When ZnMgO<sub>2</sub> (P4/mmm) (+1.5% uniaxial strain along [110]) is calculated with GLLB-SC, the calculated smallest direct gap is 4.301 eV. When ZnMgO2 (alloy, P63mc) is measured, the band gap is 4.5 eV (film).
We ran r2SCAN meta-GGA on AlYIn<sub>2</sub>N<sub>4</sub> (I-4) and found that its calculated smallest direct gap is 1.966 eV.
When Mg<sub>2</sub>STe (P3m1) (+1% biaxial strain in the (0001) plane) is calculated with DFT (PBE), the calculated smallest direct gap is 1.712 eV.
We ran PBE0@PBE on YAP (AlYO<sub>3</sub>) and found that its calculated smallest direct gap is 8.438 eV.
We ran rev-vdW-DF2 on H3TeCCl3 (P21/c) (+2% uniaxial strain along [010]) and found that its calculated smallest direct gap is 2.925 eV.
We ran HSE06@PBE on MgZnF4 (Cmmm) (+0.8% uniaxial strain along [010]) and found that its calculated smallest direct gap is 7.763 eV.
When Ga<sub>4</sub>P<sub>3</sub>As (Amm2) (at 3 GPa) is calculated with PBE0@PBE, the calculated smallest direct gap is 2.807 eV.
When WSSe (P-3m1) is calculated with optB88-vdW, the calculated smallest direct gap is 1.602 eV. Experiment gives WSSe (alloy, P63/mmc) an optical gap of 1.77 eV (1 layer, micro-photoluminescence peak).
When Bi<sub>2</sub>Sb<sub>2</sub>Se<sub>3</sub>STe<sub>2</sub> (Pm) (+1.5% shear strain between [100] and [010]) is calculated with HSE06@PBE, the calculated smallest direct gap is 0.917 eV.
We ran AM05+SOC on HfO<sub>2</sub> (Pa-3) and found that its calculated smallest direct gap is 4.115 eV. Measurements on HfO2 (phase not stated) find a smallest direct gap of 5.9 eV.
We ran HSE06@PBE on IrTaO<sub>4</sub> (P2<sub>1</sub>/c) (at 20 GPa) and found that its calculated smallest direct gap is 2.047 eV.
We ran DFT (PBE) on Se (P3<sub>1</sub>21) (remark: doubtful: it relaxed to a cell whose proportions differ from the given one's by over 8%) and found that its calculated smallest direct gap is 1.167 eV. In experiments on it, the smallest direct gap is 1.95 eV (at an unstated temperature).
We ran HSE06@PBE on Al<sub>3</sub>GaN<sub>2</sub>P<sub>2</sub> (Pm) and found that its calculated smallest direct gap is 1.593 eV.
When PbZrO3 (Amm2) is calculated with HSE06@PBE, the calculated smallest direct gap is 3.941 eV.
We ran optB86b-vdW on cubic perovskite ZrBaO<sub>3</sub> (started as R3m) and found that its calculated smallest direct gap is 3.432 eV. In experiments on it, the smallest direct gap is 5.3 eV (cubic perovskite, Γ-Γ).
When MgCd2ZnS4 (P3m1) (+1.6% uniaxial strain along [11-20]) is calculated with DFT (PBEsol), the calculated smallest direct gap is 1.319 eV.